gallium antimonide (GaSb) [Cmcm] by DFT (PBEsol) → density ρ 6.980 g cm⁻³, average nearest-neighbour interatomic distance 2.823 Å, cell length a 5.619 Å, unit-cell parameter b 6.225 Å, c 5.209 Å, shortest distance between gallium and a neighbouring atom 2.823 Å; vs experiment: GaSb (F-43m): density 5.6137 g/cm³ (single crystal, 298 K)
Ba$_{3}$O$_{9}$W$_{2}$ [R$\bar{3}$m] by MGGAC → computed E$_{g}$^dir 3.372 eV
C$_{2}$O$_{4}$Pt [P2$_{1}$/c] by DFT (LDA) → directionally averaged hole effective mass (harmonic mean) 1.553 m0
HfVNi4 [Pmmn] by DFT (PBEsol) → heat of formation -0.34 eV/atom
Cl$_{5}$Cs$_{2}$Tl [I4mm] by DFT (PBEsol) → electron effective mass m* 0.60 m0
Ir$_{6}$MoNb [P$\bar{6}$m2], +2.4% uniaxial strain parallel to [1$\bar{1}$00] by DFT (PBEsol) (remark: doubtful: the average over energy may be far from the value at the Fermi level itself, and can even change the other way) → electronic DOS in a window of about ±0.2 eV centered on the Fermi energy 0.483 states/eV per atom
Nb$_{3}$Si$_{2}$Sn$_{2}$Ti [P$\bar{3}$m1], P$\bar{3}$m1 ordering, 5% unlike pairs by MACE-MPA-0 (machine-learned potential) → heat of formation -0.26 eV/atom
CoCu$_{8}$MnPd$_{2}$ [I4mm], constrained to the MnCoPd$_{2}$Ni$_{8}$ lattice by hybrid DFT (HSE06) → net spin moment 0.56 μB per atom
Co$_{7}$V [P$\bar{6}$m2] by SCAN+rVV10 (remark: doubtful: it includes the strain energy of another functional's geometry) → heat of formation -0.01 eV/atom
CoIr$_{2}$Ni$_{3}$Pd$_{2}$Si$_{4}$ [Fmm2], applied [010]–[100] shear of +2.25% by hybrid DFT (HSE06) → computed band-gap energy 0.00 eV
Ga$_{4}$MnO$_{8}$Zn [F$\bar{4}$3m], +1% biaxial strain parallel to (111) by DFT (r2SCAN) → net spin moment 0.36 μB per atom
LaRuSi$_{2}$ [Cmcm] by DFT (PBEsol) → heat of formation -0.75 eV/atom
FeIr3 [Pm-3m] by DFT (r2SCAN) → Debye temperature derived from elastic moduli 396.6 K
Ca$_{3}$GeO$_{5}$ [P$\bar{4}$3m] by DFT (r2SCAN) → electron effective mass m* 0.43 m0
moissanite-6H (silicon carbide) by HLE17 (remark: doubtful: the k-points may have missed a band edge, or a crossing of bands) → electron effective mass m* 0.65 m0; vs experiment: electron mass 0.69 m_e (6H)
CuSbSn [P3m1] by hybrid DFT (HSE06) (remark: doubtful: it includes the strain energy of another functional's geometry) → heat of formation 0.11 eV/atom
bismuth manganite (BiMnO$_{3}$) [R3m] by optB88-vdW → computed band-gap energy 0.00 eV; vs experiment: BiMnO3 (monoclinic distorted perovskite, C2/c): band gap 0.9 eV (powder, soft X-ray emission and absorption)
Co$_{4}$Ir [C2/m], -1.6% uniaxial strain parallel to [100] by DFT (PBEsol) → cell length a 8.188 Å, unit-cell parameter b 2.556 Å, c 6.111 Å, density ρ 12.83 g cm⁻³, average nearest-neighbour interatomic distance 2.437 Å, distance from cobalt to the closest atom in its first coordination shell 2.422 Å
BeMg4Te5 [I-4] by DFT (PBEsol) → bulk modulus B$_{0}$ 40 GPa
Ti6Ga2S [Fm-3m] by HISS+SOC → atomic volume 16.4 A^3/atom
Hf4TeSe3 [P1] by PET-MAD-S 1.6 (machine-learned potential) → atomic volume 20.4 A^3/atom
chromium diboride (CrB$_{2}$) [R$\bar{3}$m] by DFT (r2SCAN) → atomic volume 7.8 A^3/atom; vs experiment: CrB2 (P6/mmm): volume 7.82 Å³/atom (diffraction)
silica (SiO$_{2}$) [Cc], -0.75% biaxial strain parallel to (001) by DFT (r2SCAN) → computed band-gap energy 6.38 eV; vs experiment: unstrained SiO2 (phase not stated): band gap 9.0 eV (300 K)
BaRhO6Br [P312] by MACE-MPA-0+D3(BJ) (machine-learned potential) (remark: without LO-TO splitting) → maximum zone-center phonon frequency (no LO-TO splitting) 564 cm⁻¹
CCa$_{2}$Ni$_{6}$Sn [R$\bar{3}$m] by BLYP (remark: doubtful: it includes the strain energy of another functional's geometry) → heat of formation -0.25 eV/atom
brownmillerite Sr2In2O5 [Ima2], -0.8% biaxial strain in the (100) plane by PBE0 → computed E$_{g}$^dir 2.986 eV
Ca$_{3}$FeMn$_{2}$O$_{9}$ [P3m1], constrained to the Sr$_{3}$Mn$_{2}$FeO$_{9}$ lattice by PBEsol+DMFT → largest long-lived d-shell local moment in the paramagnetic state 3.543 μ_B, instantaneous d-shell moment (maximum over sites) 3.725 μ_B
1T-niobium diselenide [P$\bar{3}$m1], +1.2% uniaxial strain parallel to [1$\bar{1}$00] by HSE06+D3(BJ) → electronic DOS in a window of about ±0.2 eV centered on the Fermi energy 0.516 states/eV per atom, Fermi-surface average of v$_{F}$ 5.285 10⁵ m/s
H$_{5}$ScSn [Immm] by hybrid DFT (HSE06) → electronic DOS in a window of about ±0.2 eV centered on the Fermi energy 0.094 states/eV per atom
LiLuNiSi [F$\bar{4}$3m] by PBEsol+DMFT → largest long-lived d-shell local moment in the paramagnetic state 0.000 μ_B, instantaneous d-shell moment (maximum over sites) 0.998 μ_B
rhombohedral barium bismuthate [R$\bar{3}$] by rSCAN (remark: doubtful: it includes the strain energy of another functional's geometry) → E − E(C2/m) 0.81 meV/atom
Ca$_{3}$In$_{4}$O$_{9}$ [R32] by SevenNet-l3i5 (machine-learned potential) → heat of formation -2.02 eV/atom